DFT-r2SCAN run on HfRh6Si4 (space group P-6m2) finished: crystallographic density Dx = 9.79 g/cm³, energy above the lowest-energy combination of other phases = -6 meV/atom, crystal binding energy relative to isolated atoms = 6.19 eV/atom, total DOS at the Fermi energy = 0.33 per eV per atom
DFT-r2SCAN run on Mg4Au3Bi (space group P4/mmm) finished: magnetic moment per atom = 0.00 Bohr magnetons per atom
a calculation of effective masses (r2SCAN on HSE06's structure, without spin-orbit coupling) run on Tl2Ca2O3 (space group R-3m) finished: hole effective mass in the heaviest direction = 2.40 m_0, energy separation to the next band at the valence band maximum = 0.64 eV, minimum interband spacing to the next-higher band over near-edge electron states = 0.37 eV, minimum splitting between the top two valence bands near the VBM = 0.06 eV
a fit to the RPA's screening (on r2SCAN's bands) run on Cs2CdI2Cl2 (space group I4/mmm) finished: range-separation parameter μ = 1.19 Å⁻¹
r2SCAN+rVV10 run on K4BeP2 (space group R-3m) finished: crystallographic density Dx = 1.71 g/cm³, energy above the lowest-energy combination of other phases = -55 meV/atom, crystal binding energy relative to isolated atoms = 2.61 eV/atom
r2SCAN, from the optical spectrum run on Ba2MgGe2 (space group P4/mbm) finished: ωp,intra = 2.14 eV
r2SCAN+rVV10 run on TlGeBrCl2 (space group Cm) finished: volume = 31.0 Å3/atom
DFT-r2SCAN run on NaLi2P2 (space group I4/mmm) finished: computed band-gap energy = 0.00 eV
DFT-r2SCAN run on PbNbSe2 (space group P-6m2) finished: bulk resistivity at room temperature = 50.2 μΩ·cm
DFT-HSE06 run on magnesium imide (MgNH) (space group P4/nmm) finished: computed band-gap energy = 3.16 eV
DFT-r2SCAN run on Li2Ca3C4 (space group I4/mmm) finished: enthalpy of formation = -0.07 eV/atom
DFT-r2SCAN run on TlCu3Se2 (space group C2/m) finished: crystallographic density Dx = 7.78 g/cm³, energy above the lowest-energy combination of other phases = 20 meV/atom, crystal binding energy relative to isolated atoms = 3.38 eV/atom
DFT-PBE run on ordered PtIn0.5Al0.5 (space group I4/mcm), wavelength: 633, thickness: 10 finished: metric chroma (C*) = 3, solar absorptance of a flat surface = 32 %, T_vis (10 nm film) = 27 %, energy width of the hyperbolic regime = 0.00 eV
the Bethe-Salpeter equation (on r2SCAN's bands) run on ZnBe2I4Br2 (space group Ibam) finished: BSE binding energy of the lowest singlet exciton = 0.980 eV, E(first non-dark singlet) − E(S1) = 0.000 meV, ΔEST = 271.5 meV
r2SCAN+D4, averaged at 300 K run on Cu3AuI4 (space group P-43m) finished: average hole effective mass = 0.82 m_0
DFT-r2SCAN run on tetragonal lanthanum carbide (space group I4/mmm) finished: thermal pressure coefficient at room temperature (r2SCAN) = 2.65 MPa/K
DFT-PBE run on Ba5Hg3Pb3 (space group P-6m2) finished: volume = 37.4 Å3/atom
PET-MAD, in a cluster expansion on structures that the potential relaxed and DFT didn't run on RbSrAu2Sb2 (space group P-3m1), pair: Rb Sr finished: order–disorder transition temperature from an MLIP-based cluster expansion = 1940 K, onset temperature of the fully disordered phase (ML-potential cluster expansion) = 2010 K, antisite concentration at 1000 K from a cluster expansion fitted to a machine-learned potential = 0.5 %, chemical ordering energy from a cluster expansion fitted to a machine-learning potential = 40 meV/atom
PET-MAD, by classical dynamics at 300 K run on Ca4Rh6TlP6 (space group Im-3m), temperature: 1200 finished: linear thermal expansion coefficient at room temperature from molecular dynamics with a universal interatomic potential = 13.0 ppm/°C
DFT-r2SCAN run on osmium(IV) sulfide (OsS2) (space group Pnnm) finished: crystallographic density Dx = 9.06 g/cm³, energy above the lowest-energy combination of other phases = 27 meV/atom, crystal binding energy relative to isolated atoms = 5.15 eV/atom; vs experiment: OsS2 (Pa-3): cohesive energy = 5.19 eV per atom; OsS2 (cubic, Pa-3): density = 9.47 g/cm³
rev-vdW-DF2 run on Tl2ReNCl4 (space group P4mm) finished: crystallographic density Dx = 5.83 g/cm³, energy above the lowest-energy combination of other phases = 78 meV/atom
DFT-r2SCAN run on LiMgCd (space group P3m1) finished: magnetic moment per atom = 0.00 Bohr magnetons per atom
DFT-r2SCAN run on U2Zr3SnSb3 (space group P63/mcm) finished: max. atomic moment = 2.39 μ_B, net magnetization = 0.00 T, absolute value of the spin polarization at EF = 0.0 %, magnetic energy difference ΔE = E_other − EFM (lowest-energy other order) = -8.3 meV per magnetic atom
DFT-HSE06 run on tungsten sulfide selenide (WSeS) (space group P-6m2) finished: computed band-gap energy = 1.24 eV; vs experiment: WSeS (P3m1): optical gap = 1.89 eV (film, 1 layer, 4 K, reflectance contrast and photoluminescence)